LDA run on ordered AlAs0.5Sb0.5 [P-4m2, #115] finished: volume = 25.5 Å³/atom
GGA-PBEsol run on IrPd2NiGe2 [P-4m2] finished: volume = 14.3 Å³/atom
GGA-PBE run on MoSiC2 [P-4m2, #115] finished: volume = 11.9 Å³/atom
GGA-PBEsol run on TaMo [Pm-3m, #221] finished: volume = 16.3 Å³/atom
GGA-PBEsol run on RuB2 [Pmmn] finished: volume = 8.8 Å³/atom; vs measured: volume 8.97 Å³/atom (diffraction)
LDA run on Sr2ZrTiO6 [Fm-3m] finished: volume = 12.6 Å³/atom
SevenNet-0 (machine-learned potential) run on K2PbO3 [Cmcm, #63] finished: volume = 19.8 Å³/atom; vs measured: K2PbO3 (P63/mcm): volume 15.87 Å³/atom (diffraction)
rVV10 run on C [R-3m, #166] (remark: doubtful: the cell's symmetry or starting geometry may have kept it from a lower structure) finished: volume = 9.2 Å³/atom; vs measured: C (Fd-3m): volume 5.67 Å³/atom (diffraction)
GGA-PBEsol run on TaMoN2 [P-3m1, #164] finished: volume = 10.2 Å³/atom
LDA run on rutile SnO2 finished: volume = 12.2 Å³/atom; vs measured: volume 11.92 Å³/atom (diffraction)
GGA-PBEsol run on Zn5S3Te2 [C2] finished: volume = 22.3 Å³/atom
rev-vdW-DF2 run on Hf2ZrTiS2Se6 [Cm, #8] finished: volume = 23.5 Å³/atom
RPBE run on WC-type ZrTe finished: volume = 24.6 Å³/atom; vs measured: volume 23.68 Å³/atom (diffraction)
PET-OMat-S (machine-learned potential) run on Fe2CoNi [Pmmm, #47] finished: volume = 11.3 Å³/atom
PBE+D3(BJ) run on Sn2SSe3 [P21/m] finished: volume = 24.9 Å³/atom
LDA run on AlInO3 [R3c, #161] finished: volume = 10.0 Å³/atom
SevenNet-l3i5 (machine-learned potential) run on YF3 [Pm-3m, #221] finished: volume = 21.3 Å³/atom; vs measured: YF3 (Pnma): volume 11.96 Å³/atom (diffraction)
revPBE+D3(BJ) run on ordered InSe0.5S0.5 [P-3m1, #164] finished: volume = 27.3 Å³/atom
GGA-PBE run on PbSO3 [P21/m, #11] finished: volume = 15.4 Å³/atom; vs measured: volume 14.77 Å³/atom (diffraction)
MACE-MPA-0 (machine-learned potential) run on Cs2Ga2Br3Cl3 [Fmm2] (remark: doubtful: it relaxed to a cell whose proportions differ from the given one's by over 8%) finished: volume = 35.4 Å³/atom
PBE+D3 run on Cd4SeS3 [P-43m] finished: volume = 25.8 Å³/atom
GGA-PBEsol run on Mg7CdZn2S6Se4 [P1] finished: volume = 23.3 Å³/atom
GGA-PBEsol run on GaAl3N4 [Cm] finished: volume = 10.7 Å³/atom
GGA-PBEsol run on NaLiV2O6 [C2/c, #15] finished: volume = 13.5 Å³/atom; vs measured: volume 13.27 Å³/atom (diffraction)
PET-OMat-S (machine-learned potential) run on ordered In0.125Ga0.125Al0.75 [Immm, #71] finished: volume = 18.2 Å³/atom
r²SCAN run on VW2Si3Ge3 [Cm, #8] finished: volume = 14.0 Å³/atom
PBE+D3(BJ) run on GeSSe [P3m1, #156] finished: volume = 20.6 Å³/atom
PET-OMAD-S (machine-learned potential) run on Na2Ag3Cl5 [C2/m, #12] finished: volume = 20.8 Å³/atom
PET-OMat-S (machine-learned potential) run on ordered Hg0.5Zn0.5S [P3m1, #156] finished: volume = 23.4 Å³/atom
GGA-PBE run on HfSiC2 [P63mc, #186] finished: volume = 13.3 Å³/atom
GGA-PBEsol run on AlBN2 [Pmc21, #26] finished: volume = 8.0 Å³/atom
GFN1-xTB (tight binding) run on InGa3AlP2As3 [Cm] finished: volume = 23.2 Å³/atom